Simulation summary

Task: estimate the GGA-PBEsol result for cubic SrVO3 (space group Pm-3m) (spins ferromagnetic) (remark: doubtful).
Answer: largest spin moment on one atom 0.239 μB

Task: estimate the GGA-PBEsol result for Ti3MoN2 (space group Imm2) (+0.75% uniaxial strain along [010]).
Answer: volume 12.2 Å³/atom

Q: What does PBE+U give for Mg$_2$Fe$_9$ZnO$_{16}$ (space group #21)?
A: The formation energy is -1.91 eV/atom.

Q: What does GGA-PBEsol give for a 2D slab of TiOCl (on the lattice of VOCl)?
A: The work function is 5.19 eV.

Q: What does PBE+U give for KNa$_2$Co$_2$O$_4$ (space group #43)?
A: The formation energy is -1.49 eV/atom.

Q: What does GGA-PBE give for Nb$_3$TaCN$_2$ (space group #107) (at 6 GPa)?
A: The volume is 12.0 Å³/atom.

Task: estimate the PBE+D3(BJ) result for In2AlTe2S2 (space group P3m1) (at 4.5 GPa).
Answer: volume 25.2 Å³/atom

Task: estimate the HSE06@PBE result for W$_3$MoS$_3$Se$_5$ (space group #156) (-1% uniaxial strain along [11-20]).
Answer: calculated band gap 0.83 eV

Q: What does r²SCAN give for Zn3SeTe2 (space group C2/m)?
A: The mean distance from the Zn site to its 6 nearest neighbours is 2.813 Å.

Task: estimate the GGA-PBEsol result for Mg$_2$LaTe$_3$F (space group #187) (+1.6% biaxial strain in the (0001) plane).
Answer: static dielectric constant 20.8

Q: What does r²SCAN give for a 2D slab of WMoO$_6$ (+1.6% biaxial strain in its plane) (remark: doubtful)?
A: The electron affinity is 6.71 eV.

Q: What does MACE-MPA-0 (machine-learned potential) give for ScY$_2$Al$_3$N$_6$ (space group #156)?
A: The volume is 13.8 Å³/atom.

Q: What does GGA-PBEsol give for CaS$_3$ (space group #25) (at 2 GPa) (remark: doubtful: the k-mesh, or the interpolation on it, may be too coarse)?
A: The volume is 20.1 Å³/atom.

Task: estimate the LDA result for CdPbSe$_2$ (space group #166).
Answer: formation energy -0.54 eV/atom

Q: What does PET-MAD-S 1.6 (machine-learned potential) give for TiNbAl$_4$ (space group #38)?
A: The shear modulus (Hill average) is 77.74 GPa and the Young's modulus (Hill average) is 190.1 GPa.

Task: estimate the PBE+D3(BJ) result for TaMoS$_2$Se$_2$ (space group #156) (at 1.5 GPa).
Answer: density of states at the Fermi level 0.500 states/eV per atom

Task: estimate the GGA-PBEsol result for HfSn3O8 (space group Cmmm) (-0.5% biaxial strain in the (001) plane).
Answer: calculated smallest direct gap 1.611 eV

In the lab, FeGe (hexagonal B35 (CoSn-type) kagome, undistorted 1x1x1, P6/mmm) shows a = 4.995, c = 4.053 Å (single crystal, 300 K, single-crystal X-ray diffraction).
Task: estimate the GGA-PBEsol result for hexagonal FeGe (space group #191) (spins alternating (0001) planes).
Answer: lattice constant a 4.917 Å, lattice constant c 3.987 Å, density 7.666 g/cm³ and mean distance to the nearest neighbour 2.449 Å

Q: What does GGA-PBEsol give for BaPbHf$_2$O$_6$ (space group #123) (at 10 GPa)?
A: The volume is 13.4 Å³/atom.

Task: estimate the GGA-PBE result for CdSnO$_2$ (space group #160).
Answer: formation energy -0.99 eV/atom

Task: estimate the GGA-PBEsol result for Al2PAs (space group R3m).
Answer: density 3.070 g/cm³, mean distance to the nearest neighbour 2.396 Å, lattice constant a 3.939 Å, lattice constant c 38.61 Å and mean distance from the Al site to its 4 nearest neighbours 2.413 Å

Q: What does EAM (force field) give for Fe$_5$Co$_2$PdNi$_2$ (space group #123) (-0.75% uniaxial strain along [001]) (remark: doubtful: it relaxed to a cell whose proportions differ from the given one's by over 8%)?
A: The energy relative to the unstrained cell is 0.082 meV/atom and the uniaxial stress, positive in tension is -0.309 GPa.

Q: What does GGA-PBEsol give for SnSi$_3$O$_8$ (space group #12)?
A: The hole mass (harmonic mean over directions) is 1.299 m_e.

Q: What does PET-MAD-S 1.6 (machine-learned potential) give for W$_5$Mo$_3$ (space group #3) (at 12 GPa)?
A: The volume is 15.1 Å³/atom.